- monoclinic GeZn5 [C2/m, no. 12]: GGA-PBEsol density 7.367 g/cm³, mean distance to the nearest neighbour 2.621 Å, lattice constant a 8.440 Å, lattice constant b 3.854 Å, lattice constant c 5.919 Å, β of the conventional cell 110.7 °
- orthorhombic BiGaInP [P222_1, no. 17]: r²SCAN density 6.182 g/cm³, mean distance to the nearest neighbour 2.559 Å, lattice constant a 6.115 Å, lattice constant b 6.155 Å, lattice constant c 6.059 Å, mean distance from the Bi site to its 4 nearest neighbours 2.770 Å
- chalcopyrite LISe: r²SCAN density 4.410 g/cm³, mean distance to the nearest neighbour 2.566 Å, lattice constant a 5.992 Å, lattice constant c 11.73 Å, mean distance from the In site to its 4 nearest neighbours 2.599 Å [expt.: a = 5.807, c = 11.81 Å (powder); LiInSe2 (orthorhombic, Pna21): density 4.47 g/cm³]
- IrAl5 [Pmmm]: r²SCAN density 6.072 g/cm³, mean distance to the nearest neighbour 2.664 Å, lattice constant a 2.860 Å, lattice constant b 3.788 Å, lattice constant c 8.258 Å, mean distance from the Ir site to its 12 nearest neighbours 2.724 Å
- tetragonal CdMg [P4/mmm, no. 123]: r²SCAN density 5.409 g/cm³, mean distance to the nearest neighbour 3.032 Å, lattice constant a 3.273 Å, lattice constant c 3.918 Å, mean distance from the Mg site to its 12 nearest neighbours 3.112 Å
- Ra2SrBr6 [P-62m]: r²SCAN density 5.492 g/cm³, mean distance to the nearest neighbour 3.326 Å, lattice constant a 8.663 Å, lattice constant c 4.741 Å, mean distance from the Ra site to its 9 nearest neighbours 3.473 Å
- PbFCl-type LaSeF [P4/nmm]: r²SCAN density 6.369 g/cm³, mean distance to the nearest neighbour 2.760 Å, lattice constant a 4.153 Å, lattice constant c 7.163 Å, mean distance from the Se site to its 13 nearest neighbours 3.309 Å [expt.: a = 4.14, c = 7.17 Å (powder XRD)]
- orthorhombic SbSe2Y3 [Immm, no. 71]: r²SCAN density 5.832 g/cm³, mean distance to the nearest neighbour 2.925 Å, lattice constant a 4.187 Å, lattice constant b 5.935 Å, lattice constant c 12.52 Å, mean distance from the Se site to its 6 nearest neighbours 2.941 Å
- monoclinic BiSSbSe2 [Cm, no. 8]: r²SCAN+D3(BJ) density 6.339 g/cm³, mean distance to the nearest neighbour 2.750 Å, lattice constant a 19.34 Å, lattice constant b 4.027 Å, lattice constant c 7.052 Å, β of the conventional cell 96.66 °
- tetragonal Nb2WZr [P4/mmm, no. 123]: GGA-PBEsol density 10.63 g/cm³, mean distance to the nearest neighbour 2.816 Å, lattice constant a 3.239 Å, lattice constant c 6.864 Å, mean distance from the Nb site to its 13 nearest neighbours 2.998 Å
- cubic lithium orthoantimonate [P-43n, no. 218]: GGA-PBEsol density 3.908 g/cm³, mean distance to the nearest neighbour 1.953 Å, lattice constant a 5.599 Å, mean distance from Li to its 4 nearest neighbours 2.049 Å
- Te3SeO8 [Pm]: r²SCAN+D3(BJ) density 5.416 g/cm³, mean distance to the nearest neighbour 1.810 Å, lattice constant a 4.369 Å, lattice constant b 5.261 Å, lattice constant c 7.867 Å, β of the conventional cell 90.75 °